DFT results

## a-Al2O3 with a surface OH coverage of 7.2 per nm², bis(ethylbenzene)molybdenum adsorbed on a full inhibitor layer of bis(dimethylamino)dimethylsilane (bound by SiMe2(NMe2)2 + H* → SiC4H12N* + C2H7N; 1.8 per nm²), less one molecule per cell,, 1.11 nm² cell, gas at 10 Pa
transition-state theory on rev-vdW-DF2//r2SCAN+rVV10 results
remark: not checked against measurements; crowded by its periodic images; one patch of a glass that a learned potential made; the slab has a lower form; with estimated vibrations
log10 of the equilibrium fractional coverage by the intact molecule, ignoring reactions (250 °C): -4.3

## wurtzite AlN with Ca on 8.33% of the cation sites and Hf on 8.33% of the cation sites, stress-free, one quasi-random Al40Ca4Hf4N48 cell
r2SCAN+rVV10 results
remark: not checked against measurements
lattice constant a: 3.203 Å
lattice constant c: 5.043 Å

## MoSi2 (I4/mmm), randomly placed Ge atoms on Si sites, 12.2 per 100 lattice sites, or 18% of the Si sites
PBEsol results
root-mean-square displacement of the atoms from their lattice sites: 0.03 Å
largest principal strain against the perfect crystal at equal volume (in any cell, uncertain by up to 2 points): 0.2 %

## the reaction CH3C(NH)NH2* → CH3C(N)NH2* + H* on Co(0001)
r2SCAN+rVV10//rev-vdW-DF2 results
remark: the same calculation in rev-vdW-DF2 missed its lab check
activation barrier from the adsorbed reactant: 0.91 eV
energy of the transition state relative to the gas-phase reactant: -0.73 eV

## CrB-type VB, axes c < a < b
RPBE results
lattice constant a: 3.065 Å
lattice constant b: 8.081 Å
lattice constant c: 2.984 Å
experiment: a = 3.059, b = 8.046, c = 2.971 Å (polycrystal, X-ray diffraction, on the paper's own axes)

## indium zinc oxide (amorphous, 1 In per 3 Zn), O atom (neighbours Zn at 1.94 Å (which has 4 O), Zn at 1.96 Å (3 O), Zn at 2.16 Å (5 O), In at 2.27 Å (6 O); 2.52 Å from the defect) at an O vacancy (charge +2; the missing O was bonded to 1 In and 3 Zn; nearest metals Zn at 2.1 Å, In at 2.2 Å, Zn at 2.3 Å, Zn at 2.4 Å and In at 3.4 Å)
LAK with a full core hole on r2SCAN geometries results
remark: such values missed their lab check; a learned potential made the glass; includes a lasting rearrangement of the glass
shift of the onset of the O K-edge absorption (relative to the same atom without the defect): -0.08 eV
shift of the centroid of the O K-edge absorption (relative to the same atom without the defect): -0.21 eV

## ZrI2 (Pmn21)
RPBE//rev-vdW-DF2 results
remark: not checked against measurements
harmonic enthalpy of formation at 298 K (from solid Zr and I2 gas at 1 bar): -0.837 eV/atom

## the gas-phase dissociative ionization e⁻ + EtCOMe → CH3C(O)CH2 + CH3⁺ + 2 e⁻, parent molecule: 2-butanone
ωB97M-V//ωB97X-D3(BJ) results
thermochemical threshold energy at 0 K: 13.32 eV

## the gas-phase dissociation MoCl(CO)2 → MoCl(CO) + CO
ωB97M-V//ωB97X-D3(BJ) results
remark: not checked against measurements; a ground state's spin is unsure
bond dissociation energy at 0 K: 1.16 eV

## P21/c monoclinic Hf0.5Zr0.5O2 with 6.25% Y and 3.12% Ge cation-site substitution and 1.56% compensating O-site vacancies, stress-free, one quasi-random Zr15Hf14Y2GeO63 cell
HSE06 on r2SCAN+rVV10 geometries results
remark: not checked against measurements
highest filled level relative to the polar Pca21 phase's (aligned at the anions): 0.01 eV
lowest empty level relative to the polar Pca21 phase's (aligned at the anions): 0.14 eV

## Si(NH2)3–H molecule in an aqueous medium, before any attack on the bond shown by the dash
B3LYP-D4/C-PCM results
Si-H distance (bond to the leaving group): 1.490 Å

## a-InGaZnO4 cooled at a rate of 270 × 10¹² K/s, O atom (bonded to 2 Ga and 1 Zn; 2.87 Å from the defect) at an O vacancy holding one H (charge -1; as H on metal; the missing O was bonded to 2 In, 1 Ga and 1 Zn; nearest metals In at 1.9 Å, Ga at 1.9 Å, Zn at 2.0 Å, In at 2.7 Å and Ga at 3.6 Å)
r2SCAN results
remark: not checked against measurements; a learned potential made the glass; it may ionize in a larger cell; metals trap two of the electrons, and in HSE06 such forms are almost never as stable as charge +1; without the cell's charged background, about 0.2 eV higher per unit of positive charge; with the core hole its sign may differ
initial-state O 1s binding-energy shift (relative to its element's mean in the defect-free film): 0.13 eV
initial-state O 1s binding-energy shift (relative to the same atom without the defect): -0.13 eV

## OH⁻-induced rupture of the Si–F bond of SiH3-F in aqueous media, 3 further explicit waters, etchant at 1 mol/L, associative path
ωB97M-V/C-PCM//B3LYP-D4 results
remark: this method missed its lab check; the change with temperature is unreliable; rough, as its top isn't a saddle
log10 of the Eyring rate per bond in s⁻¹ (80 °C, 1 mol/L of etchant): 6.7

## gas-phase dissociation Ir(Me-amd)(C2H4) → Ir(Me-amd) + C2H4, Me-amd: N,N'-dimethylacetamidinato
r2SCAN-D4//ωB97X-D3(BJ) results
remark: not checked against measurements
bond dissociation energy at 0 K: 2.77 eV

## RuAl (Pm-3m), ledge along [011] on the (100) surface terminated by the Al layer, unreconstructed, one layer high, from the vicinal (2 -1 1) surface with terraces 4.2 Å wide, lowest-energy edge termination in PBEsol at midway chemical potentials, whose least coordinated atom is Al with 6 neighbours, stoichiometric
LDA on rescaled PBEsol geometries results
remark: the same calculation in r2SCAN+rVV10 missed its lab check
step formation energy per period: 1356 meV
step formation energy per length: 323.7 meV/Å

## indium gallium oxide (amorphous, 3 In per 1 Ga), O atom (bonded to 4 In; 2.71 Å from the defect) at interstitial H (charge -1; as a hydroxyl; nearest metals In at 2.6 Å, In at 2.6 Å, In at 2.6 Å, In at 2.8 Å and In at 3.1 Å)
LAK on r2SCAN geometries results
remark: such values missed their lab check; a learned potential made the glass; it may ionize in a larger cell; metals trap two of the electrons, and in HSE06 such forms are almost never as stable as charge +1; includes a lasting rearrangement of the glass; the sign means little, as η is near 1
quadrupole coupling C_Q of ¹⁷O: -2.49 MHz

## wurtzite AlN with Cr on 41.7% of the cation sites, stress-free, one quasi-random Al28Cr20N48 cell
HSE06 results
remark: an electronic state is unsure
static permittivity perpendicular to c (at fixed strain): 23.75
static permittivity along c (at fixed strain): 14.57

## monoclinic HfO2 (P21/c), oxygen divacancy (V_O–V_O), charge +1, spin 1/2, on the O site with 4 Hf at a mean 2.20 Å and the O site with 3 Hf at a mean 2.08 Å, about C1 symmetry, nucleus: O with 3 Hf at 2.05 to 2.10 Å, 3.64 Å from the atom with the most spin
HSE06 results
isotropic ¹⁷O hyperfine coupling a: -7.37 MHz
axial ¹⁷O hyperfine coupling b (A∥ = a + 2b): -2.49 MHz
quadrupole coupling eQVzz/h of ¹⁷O: 0.77 MHz
field-gradient asymmetry η: 0.83
net spin on the atom (in its Voronoi cell): 0.035 electrons
net s spin on the atom (in its PAW sphere): 0.001 electrons

## gas-phase dissociation SbH2(vinyl) → SbH2 + C2H3
CCSD(T)//ωB97X-D3(BJ) results
remark: not checked against measurements
bond dissociation energy at 0 K: 2.71 eV

## bare Ru(0001), band of the in-plane vibration of H bonded to three Ru (2 modes per cell) at the reacting site before the step F* + H* → HF (earlier: HF dissociates at a bond to H), 1.0 nm² cell
rev-vdW-DF2 results
remark: such values missed their lab check in r2SCAN+rVV10
harmonic wavenumber (intensity-weighted mean): 768 cm-1

## intermediate for Ga-As bond breaking in wet etching of GaAs by aqueous OH⁻ (cluster model GaCl2(H2O)-AsH2), 3 further explicit waters, etchant at 1 mol/L, hydrolysis; at this point: with the bond broken and no new group other than water on the metal
B3LYP-D4/C-PCM results
Ga-As distance (bond to the leaving group): 4.400 Å

## single molybdenum adatom on bare WC(0001) ending in W
r2SCAN+rVV10 results
remark: this method missed its lab check on barriers
hopping diffusion barrier in the easiest direction: 0.409 eV

## a-Ta2O5 with a surface OH coverage of 4.7 per nm², reaction [C5H7O2]* + Ru(EtCp)2 → EtCp* + [C5H7O2]Ru(EtCp)* (Ru(EtCp)2 = bis(ethylcyclopentadienyl)ruthenium) at a full inhibitor layer of acetylacetone (enol) (bound by Hacac + OH* → C5H7O2* + H2O; 3.1 per nm²), 1.27 nm² cell
rev-vdW-DF2//r2SCAN+rVV10 results
remark: not checked against measurements; one patch of a glass that a learned potential made; the slab has a lower form
reaction energy (from the separated reactants to the adsorbed products): 2.67 eV

## α-AlF3(01-12) at its fivefold site, reaction Al* + 3 F* + 2 Hacac(g) → Al vacancy + AlF(acac)2(g) + 2 HF(g) at a top Al atom (originally bonded to 5 F), 1.92 nm² cell
ωB97M-V//r2SCAN+rVV10 results
remark: r2SCAN+rVV10 missed its lab check on which materials etch
overall reaction energy per atom removed: 4.28 eV

## a-SiCN:H with 21 at.% H (modeled as Si46N32C26H28), reaction Si-C + H2O → Si-OH + H-C of one molecule with one Si-C bond, mean over 3 typical bonds
rev-vdW-DF2 on r2SCAN+rVV10 geometries results
remark: barely checked against measurements; the glass is a bond-switching model; this glass's gap and easiest reactions may be those of defects; probably about 0.2 eV too low, to judge by coupled cluster on molecules; many such bonds gave no path; at some sites it includes the molecule's move from another atom, where it may react more easily
activation barrier (from the molecule's lowest state beside the bond): 1.45 eV

## the gas-phase dissociative electron attachment e⁻ + YCl2(NHMe) → YCl2⁻ + NHMe
PBE0-D3(BJ)//ωB97X-D3(BJ) results
remark: not checked against measurements
thermochemical threshold energy at 0 K: 2.52 eV

## P-4m2 Si3Ge doped with 1.5×10²¹ cm⁻³ As (4.17% of the Si sites), ordered alloy, periodic array of neutral dopants, site beside 2 Si and 2 Ge, at the undoped r2SCAN lattice, site symmetry mm2, no spin-orbit coupling
LAK on r2SCAN geometries results
remark: not checked against measurements; another form is close in energy, and other methods may prefer it; the sampled k-points may miss some valleys
Fermi level above the conduction band edge: 0.442 eV

## Hf0.5Zr0.5O2:Sn (polar orthorhombic, Pca2_1) with Sn on 6.25% of cation sites and 3.12% of O sites vacant, the vacancies uncompensated, stress-free, one quasi-random Hf15Zr15Sn2O62 cell, uniform polarization reversal with the polar and spacer layers swapping roles
r2SCAN results
remark: the same calculation in r2SCAN+rVV10 missed its lab check; real films switch at far lower fields
intrinsic coercive field from the path's steepest slope (forward): 11.6 MV/cm
intrinsic coercive field from the path's steepest slope (backward): 6.0 MV/cm

## the gas-phase dissociative ionization e⁻ + SiCl4(PMe3) → SiCl4 + PMe3⁺ + 2 e⁻
ωB97M-V//ωB97X-D3(BJ) results
remark: not checked against measurements
thermochemical threshold energy at 0 K: 7.93 eV

## Rh (Fm-3m), isolated 1.21 nm thick (110) slab, 9 atomic layers, with 9.8 Cl atoms/nm² adsorbed in an ordered layer on the top face, 300 K, current along [001]
RPBE on rescaled r2SCAN geometries results
remark: not checked against measurements; functionals differ widely on its moments; the adsorbed atoms are so close that they probably repel and overlap
ballistic conductance per width: 20.1 G₀/nm
ballistic conductance per cross-sectional area: 1.27 ×10¹⁵ S/m²
ratio to the bulk's ballistic conductance per area: 0.545
ratio to the bulk's conductivity (at the same constant relaxation time): 0.271
ratio to the clean film's ballistic conductance (along the same crystal direction): 0.798

## a Si dangling bond (backed by one Ge, one O and one Si) near the interface of HfO2/SiO2 on Si0.75Ge0.25(001) strained to Si, 0.6 Å into the Si0.75Ge0.25 from interface 1, the upper (001) face of Si0.75Ge0.25 against SiO2
HSE06 results
remark: one site in one model; this method failed its lab check on Si and SiC
transition level above valence band of Si0.75Ge0.25 (+1/0): 0.27 eV

## HfSi (Pnma), stoichiometric crystal
r2SCAN + transition-state theory with r2SCAN vibrations results
remark: this method missed its lab check on diffusion in compounds; a lower path may exist
Arrhenius activation energy at 300 °C of the net-transport (not tracer) diffusivity of whole formula units (along b): 5.68 eV
log10 of the net-transport (not tracer) diffusivity of whole formula units in cm²/s at 100 °C (along b): -76.5
log10 of the net-transport (not tracer) diffusivity of whole formula units in cm²/s at 300 °C (along b): -49.8
log10 of the net-transport (not tracer) diffusivity of whole formula units in cm²/s at 400 °C (along b): -42.4
prefactor of the net-transport (not tracer) diffusivity of whole formula units (along b): 1 cm²/s
activation volume of the net-transport (not tracer) diffusivity of whole formula units (along b): 1.39 atomic volumes